DFT results

monoclinic Li4CaBi2 (space group C2/m) | PBEsol | onset of the high-absorption region (α ≥ 10/μm): 1.642 eV | reflectance at 589 nm: 49.69 % | n(589 nm): 4.699 | absorption index k at 589 nm: 2.210 | n(193 nm): 0.809 | absorption index k at 193 nm: 1.738
tetragonal SnHg3Se4 (space group I-42m), (100) surface, 9.4 Å thick film | HSE06 (remark: doubtful: it includes the strain energy of another functional's geometry) | E_surf: 0.3 J/m2
Sc2PdCuAl4 (space group Amm2), Nb substituting for Sc (next to 10 Al and 3 Cu), 1 in 8 | vdW-DF3-opt1 | DOS within ~0.4 eV of E_F: 0.417 states/eV per atom
trigonal CoAl11 (space group P-3m1), neutral vacant Al site (site 4 of 6), supercell of 48 atoms | MS0 (remark: doubtful) | M_tot per cell: 3.823 μB
AuInTe2, neutral vacant Au site in a sheet, supercell of 32 atoms | vdW-DF-C09 | CBM depth below vacuum: 4.7 eV
orthorhombic Cu2GeSe3 (space group Cmc21) | PBEsol | volume: 21 A^3/atom [measured: Cu2GeSe3 (Cc): volume = 21.48 Å³/atom (293 K, diffraction)]
Sn2O3, sheet | WC | CBM depth below vacuum: 3.3 eV
monoclinic HgP2 (space group Cm), (11-20) surface, 8.3 Å thick film | r²SCAN | avg. NN distance r_NN: 2.413 Å | film thickness measured between the outermost atomic centers: 6.698 Å | minimum interatomic distance: 2.098 Å